In experiments on Cu2S (P43212), the volume is 15.02 Å³/atom (diffraction). We ran HSE06 on dicopper sulfide in Cmcm, orthorhombic and found that its atomic volume is 17.2 Å³/atom.
When the yttrium aluminum nitride Y3AlN4 in R3m, rhombohedral is calculated with optPBE-vdW, the atomic volume is 16.6 Å³/atom.
When Al2GaP2Sb in I-4m2, tetragonal (+2% (001) biaxial strain) is calculated with PBEsol, the atomic volume is 23.5 Å³/atom.
When HfSeTe in P-3m1, trigonal is calculated with optB88-vdW, the atomic volume is 28.6 Å³/atom.
We ran HSE06 on the Co-Zn-Al compound Co3ZnAl2 in P4/mmm, tetragonal and found that its atomic volume is 11.2 Å³/atom.
When NbZn2Mg in P4/mmm is calculated with PBEsol, the atomic volume is 15.8 Å³/atom.
When Al2InP2Sb in Cm, monoclinic is calculated with PET-OMAD-S (machine-learned potential), the atomic volume is 24.5 Å³/atom.
When the magnesium zinc oxide MgZn2O3 in P3m1, trigonal (P = 10 GPa) is calculated with rigid-ion Morse (force field), the atomic volume is 11.1 Å³/atom.
We ran LDA on the magnesium mercury zinc selenide MgHgZn2Se4 in R3m, rhombohedral and found that its atomic volume is 24.3 Å³/atom.
When the cadmium zinc oxide CdZn3O4 in R3m, rhombohedral is calculated with r2SCAN+D3(BJ)-ATM, the atomic volume is 12.7 Å³/atom.
We ran HSE06+D3 on AgCaTeI in R-3m, rhombohedral and found that its atomic volume is 32.9 Å³/atom.
When MoReS3Te in P3m1, trigonal (P = 3 GPa) is calculated with HSE06+D3(BJ), the atomic volume is 17.0 Å³/atom.
We ran HSE06 on the Pt-Ti-Cu-Al compound PtTiCuAl3 in Pmm2, orthorhombic and found that its atomic volume is 16.9 Å³/atom.
When the titanium molybdenum germanide Ti3MoGe2 in P2/m, monoclinic is calculated with r2SCAN, the atomic volume is 15.5 Å³/atom.
We ran r2SCAN+SOC on the Rh-Zn compound Rh3Zn in P4/mmm, tetragonal and found that its atomic volume is 13.6 Å³/atom.
When AlIn3Te4 in I422 is calculated with MS0, the atomic volume is 30.7 Å³/atom.